K2PdBr4 (P4/mmm): theory against experiment

Lattice constant c: calculated: PBEsol 4.299 Å; r2SCAN 4.294 Å; PBE 4.431 Å | expt.: 4.293 Å
Highest zone-center phonon (calculated without LO-TO splitting): calculated: PBEsol 258.1 cm⁻¹; r2SCAN+rVV10 250 cm⁻¹; PET-OMAD-S (machine-learned potential) 256 cm⁻¹ | expt.: 254 cm⁻¹ (powder, far-infrared spectrum); 260 cm⁻¹ (vibrational spectroscopy)
Density: calculated: PBEsol 3.611 g/cm³; r2SCAN+rVV10 3.67 g/cm³; optB86b-vdW 3.65 g/cm³; HSE06+D3 3.78 g/cm³; PBE 3.32 g/cm³; HSEsol 3.58 g/cm³; r2SCAN 3.51 g/cm³ | expt.: 3.559 g/cm³
Volume: calculated: SevenNet-l3i5 (machine-learned potential) 36.24 Å³/atom; HSEsol 33.42 Å³/atom; r2SCAN+rVV10 32.55 Å³/atom; PBE 35.99 Å³/atom; r2SCAN 34.05 Å³/atom; LDA 29.93 Å³/atom; PET-OMat-S (machine-learned potential) 36.07 Å³/atom; rev-vdW-DF2 33.37 Å³/atom; SCAN 33.41 Å³/atom; PET-MAD-S 1.6 (machine-learned potential) 33.94 Å³/atom; optB86b-vdW 32.77 Å³/atom; revPBE 38.28 Å³/atom; PBEsol 33.1 Å³/atom; HSE06+D3 31.68 Å³/atom | expt.: 33.79 Å³/atom (diffraction)
Band gap: calculated: r2SCAN 1.40 eV; TPSS 1.31 eV; HSE06+D3 2.50 eV; SCAN 1.48 eV; PBEsol 1.15 eV; LDA 1.06 eV; HSE06@PBE 2.58 eV; PBE 1.16 eV; HSE06 2.49 eV; PBE0@PBE 3.27 eV; GW (G0W0 from PBE) 3.30 eV; LDA (VWN) 1.10 eV; rSCAN 1.38 eV; AM05 1.18 eV | expt.: 1.82 eV (optical gap, single crystal, 8 K, optical absorption)
Lattice constant a: calculated: PBEsol 7.342 Å; r2SCAN 7.445 Å; PBE 7.54 Å | expt.: 7.409 Å (X-ray diffraction); 7.403 Å
Formation energy: calculated: PET-OMAD-S (machine-learned potential) -1.267 eV/atom; r2SCAN+rVV10 -1.32 eV/atom; PBE -1.266 eV/atom; PET-OMat-S (machine-learned potential) -1.313 eV/atom; HSE06+D3 -1.326 eV/atom; HSEsol -1.338 eV/atom; r2SCAN -1.452 eV/atom; PET-MAD-S 1.6 (machine-learned potential) -1.461 eV/atom; LDA -1.414 eV/atom; rev-vdW-DF2 -1.389 eV/atom; optB86b-vdW -1.189 eV/atom; PBEsol -1.286 eV/atom; RPBE -1.22 eV/atom; revPBE -1.339 eV/atom | expt.: -908.8 kJ/mol, or -1.346 eV/atom (formation enthalpy); -938.1 kJ/mol, or -1.389 eV/atom (formation enthalpy, 298.15 K, National Bureau of Standards selected thermochemical value)